{"compound": "ZnSiO3", "space_group": "R3m", "system": "(11-20) surface, 11.0 Å film", "method": "MACE-MPA-0+D3(BJ) (machine-learned potential)", "surface formation energy [J m⁻²]": 0.12}
{"compound": "MnBiS2", "space_group": "C2/m", "method": "PBEsol", "DOS near EF (about ±0.4 eV) [states/eV per atom]": 0.580, "electron spin polarization in an energy window around EF [%]": -49.64, "shear modulus (VRH average) [GPa]": 18.87, "E_VRH [GPa]": 52.65, "maximum atom-resolved spin moment [μB]": 2.059, "Poisson's ratio (Voigt–Reuss–Hill average)": 0.395}
{"compound": "MoIr8", "space_group": "I4/mmm", "system": "(100) surface, 16.3 Å film", "method": "SG4", "remark": "doubtful: it includes the strain energy of another functional's geometry", "surface formation energy [J m⁻²]": 3.53}
{"compound": "NbVNi", "space_group": "Amm2", "system": "Ta substituting for V (site 1 of 3), 1 in 12", "method": "BEEF-vdW", "remark": "doubtful: it includes the strain energy of another functional's geometry", "energy of substitution [eV]": 0.66}
{"compound": "Ga3Co4Ta (100)", "space_group": "I4/mmm, no. 139", "system": "8.2 Å thick", "method": "r²SCAN", "net magnetization [μB/atom]": 0.41}
{"compound": "barium aluminum niobate", "space_group": "P4/mmm, no. 123", "system": "neutral barium monovacancy, supercell of 30 atoms", "method": "HSE06", "remark": "doubtful: the moment doesn't fit the electron count, so bands are partly filled on this k-mesh", "calculated max. energy gap near EF [eV]": 0.639, "calculated gap between the highest occupied and lowest unoccupied levels [eV]": 0.000, "net spin magnetization integrated over the cell [μB]": 1, "maximum atom-resolved spin moment [μB]": 0.360}
{"compound": "Rh2NiInB", "space_group": "P4/mmm", "system": "neutral In-on-Rh antisite, 30-atom cell", "method": "HSE12", "DOS near EF (about ±0.4 eV) [states/eV per atom]": 0.270}
{"compound": "CaSrSi (110)", "space_group": "F-43m, no. 216", "system": "12.9 Å thick", "method": "HSE06", "E_vac − E_VBM [eV]": 3.33}
{"compound": "InScLa", "space_group": "P4/nmm, no. 129", "system": "substitutional cadmium on the indium site, 1-in-8 replacement", "method": "r²SCAN", "DOS near EF (about ±0.4 eV) [states/eV per atom]": 1.139}
{"compound": "AuPd2Ca4 (10-11)", "space_group": "R-3m, no. 166", "system": "12.7 Å thick", "method": "vdW-DF3-opt1", "WF [eV]": 2.91}
{"compound": "Al2Co2Ti", "space_group": "I4mm, no. 107", "method": "r²SCAN", "calculated E_gap [eV]": 0.00}
{"compound": "Ge2SSe3", "space_group": "Cm, no. 8", "system": "substitutional tellurium on the selenium site (site 3 of 3), 16.7% Te-doped", "method": "rVV10", "calculated max. energy gap near EF [eV]": 0.355, "calculated gap between the highest occupied and lowest unoccupied levels [eV]": 0.355}
{"compound": "EuIn4", "system": "(110) film, about 9 Å thick, with Tl for the outermost In", "method": "HSE06", "WF [eV]": 3.53}
{"compound": "VMgGe (100)", "space_group": "P4/nmm, no. 129", "system": "9.5 Å thick", "method": "r²SCAN", "remark": "doubtful: it includes the strain energy of another functional's geometry", "surface formation energy [J m⁻²]": 1.63}
{"compound": "WCoPt2", "space_group": "I4/mmm", "method": "PBEsol", "mean atomic volume [Å³ per atom]": 13.8}
{"compound": "Sn3GeSi6", "space_group": "Cm, no. 8", "method": "r2SCAN+D3(BJ)", "calculated gap between the highest occupied and lowest unoccupied levels [eV]": 0.128}
{"compound": "PtZrSi", "space_group": "P6_3mc, no. 186", "measured": "PtZrSi (Pnma): volume = 16.17 Å³/atom (295 K, diffraction)", "method": "PBEsol", "mean atomic volume [Å³ per atom]": 16.8}
{"compound": "SnCu2Au2Sb (100)", "space_group": "I4mm, no. 107", "system": "8.3 Å thick", "method": "r2SCAN+D3(BJ)-ATM+SOC", "surface formation energy [J m⁻²]": 1.01}
{"compound": "chalcopyrite copper indium telluride", "system": "substitutional titanium on the copper site, 1-in-8 replacement", "method": "r²SCAN", "remark": "doubtful: the moment doesn't fit the electron count, so bands are partly filled on this k-mesh", "net spin magnetization integrated over the cell [μB]": 2.19, "maximum atom-resolved spin moment [μB]": 1.487}
{"compound": "ScRbF2Cl2", "space_group": "P4/mmm, no. 123", "method": "GW (G₀W₀@HSE06)", "calculated E_gap [eV]": 9.03}
{"compound": "AgS2", "space_group": "P2/c, no. 13", "system": "neutral sulfur monovacancy (site 2 of 2), supercell of 24 atoms, under sulfur-rich conditions", "method": "r2SCAN+D3(BJ)-ATM", "formation enthalpy [eV]": 1.37}
{"compound": "Cu3Sr", "space_group": "C2/m, no. 12", "method": "PBEsol", "DOS near EF (about ±0.4 eV) [states/eV per atom]": 0.450}
{"compound": "Bi2Se2ICl", "space_group": "Pmn2_1, no. 31", "method": "PBEsol", "formation energy [eV per atom]": -0.58}
{"compound": "MnCl2Br2", "space_group": "P-1, no. 2", "system": "substitutional niobium on the manganese site, 1-in-6 replacement", "method": "evGW0@r2SCAN", "calculated max. energy gap near EF [eV]": 2.050, "calculated gap between the highest occupied and lowest unoccupied levels [eV]": 2.050}